Computed values

Experimentally, DyCo2Si2 (I4/mmm) has a volume of 14.71 Å³/atom (diffraction). Within SevenNet-l3i5 (machine-learned potential), DyCo2Si2 (#139) is found to have a mean atomic volume of 14.7 Å³ per atom.